* SnSi2Ge3 (I-4m2): MACE-MPA-0 (machine-learned potential) heat of formation 0.07 eV atom⁻¹
* Cs2Rb2Au7Sn2 (R3m): LAK (remark: doubtful: it includes the strain energy of another functional's geometry) heat of formation -0.50 eV atom⁻¹
* K2Ba3Sr3 (No. 160): PET-OMAD-S (machine-learned potential) heat of formation 0.09 eV atom⁻¹
* Zr3WRu2Si3 (No. 38): PET-MAD-S 1.6 (machine-learned potential) heat of formation -0.88 eV atom⁻¹
* WReSe4 (No. 8), isolated sheet, 1-layer: PET-OMat-S (machine-learned potential) (remark: doubtful: it includes the strain energy of another functional's geometry) heat of formation -0.34 eV atom⁻¹
* Li7Au2N3 (R-3m): PBE heat of formation -0.34 eV atom⁻¹
* HfTi2Nb3N6 (No. 25): LDA (remark: doubtful: it includes the strain energy of another functional's geometry) heat of formation -1.73 eV atom⁻¹
* WMoS4 (C2/m), sheet, 1 layer: PET-OMat-S (machine-learned potential) (remark: doubtful: it includes the strain energy of another functional's geometry) heat of formation -0.86 eV atom⁻¹
* Sc2S2Se (I-4m2): PBEsol heat of formation -1.64 eV atom⁻¹
* TiRh (No. 187): PBE (remark: doubtful: it includes the strain energy of another functional's geometry) heat of formation -0.44 eV atom⁻¹; vs observed: TiRh (phase not stated): formation enthalpy -143 kJ/mol (calorimetry at 1400 K, high-temperature mixing calorimetry)
* Ti2CrWC4 (No. 166): PBEsol heat of formation -0.47 eV atom⁻¹
* gamma-TiCu (P4/nmm): PBEsol heat of formation -0.15 eV atom⁻¹; vs observed: formation enthalpy -22.25 kJ/mol (calorimetry)